Calculated properties

PBEsol gives Pt6CaB2 in P6/mmm (at 4.5 GPa) a density of states within about 0.2 eV of the Fermi level of 0.295 states/eV per atom.
OFR2 predicts that CoRhMo2 in P4/mmm has a volume of 13.4 Å³/atom.
HSE06 predicts that Ta2Se3 in P2_1/m (+1.5% equibiaxial strain in (001)) has a calculated band gap of 0.00 eV.
GFN1-xTB (tight binding) gives h-boron nitride in P6_3/mmc (uniaxial strain ε = -1.2% along [1-100]) a calculated smallest direct gap of 3.383 eV. Experiment gives BN (hexagonal (h-BN), P63/mmc) a smallest direct gap of 6.4 eV (film, 300 K, photocurrent spectroscopy).
mBEEF predicts that In3Pd2Gd in P6/mmm has a volume of 21.2 Å³/atom.
r2SCAN predicts that ZnRu2W in P4/mmm has a density of states within about 0.2 eV of the Fermi level of 0.484 states/eV per atom, a mean Fermi velocity of 3.968 10⁵ m/s, a shear modulus (Hill average) of 96.94 GPa, a Young's modulus (Hill average) of 257.4 GPa, an elastic constant C11 of 338.6 GPa and an elastic constant C12 of 245.8 GPa.
DD-RSH-CAM gives pyrochlore calcium pyrotantalate (+1% axial strain along [110] at fixed cross-section) a calculated band gap of 4.54 eV.
LDA gives Mo4SSe3Te4 in Cm (+3.6% shear strain between [010] and [100]) a hole mass (harmonic mean over directions) of 1.446 m_e, an energy relative to the unstrained cell of 1.778 meV/atom and a shear stress of 0.698 GPa.